Computed values

We ran DFT (r2SCAN) on ReCoNi4 (P-6) and found that its bulk modulus B0 is 249 GPa.
We ran DFT-PBE on AuVO4 (P42/m) and found that its total magnetic moment per atom is 0.00 μB/atom.
When Mg2TcH7 (I4/mmm) is calculated with DFT (r2SCAN), the ρ is 3.42 g cm⁻³, the energy above the convex hull of competing phases is 347 meV per atom, the crystal binding energy relative to isolated atoms is 2.54 eV atom⁻¹ and the DOS(EF) is 0.17 per eV per atom.
We ran r2SCAN+rVV10 on CuGaSiSe4 (I-4) and found that its bulk modulus B0 is 51 GPa.
We ran DFT-PBEsol on tetragonal KN3 and found that its average volume per atom is 16.2 Å^3/atom. In experiments on it, the volume is 16.62 Å³/atom (diffraction).
We ran hybrid DFT (HSE06) on RbBi2F7 (C2) and found that its calculated Eg^dir is 6.79 eV.
We ran DFT (r2SCAN) on Na2PbF4 (Fd-3m) and found that its calculated band gap is 4.61 eV.
When Fe3Co3Ge2 (P-4m2) is calculated with r2SCAN+rVV10, the maximum on-site magnetic moment is 2.94 Bohr magnetons, the magnetisation μ0M is 1.44 T, the modulus of the electron spin polarization P(EF) is 34 % and the energy advantage of parallel spin alignment over the best alternative arrangement is 220 meV per magnetic atom.
We ran DFT (r2SCAN) on Ca2PtAl (Amm2) and found that its total magnetic moment per atom is 0.00 μB/atom.
When AgCuFe2Te4 (I-42m) is calculated with DFT (r2SCAN), the average volume per atom is 27.2 Å^3/atom.
We ran DFT-PBE on KCuPo (P63/mmc) and found that its total magnetic moment per atom is 0.00 μB/atom.
We ran DFT (r2SCAN) on GdPd2Sb (Fm-3m) and found that its ρ is 10.34 g cm⁻³, its energy above the convex hull of competing phases is 121 meV per atom, its crystal binding energy relative to isolated atoms is 4.55 eV atom⁻¹ and its DOS(EF) is 0.31 per eV per atom.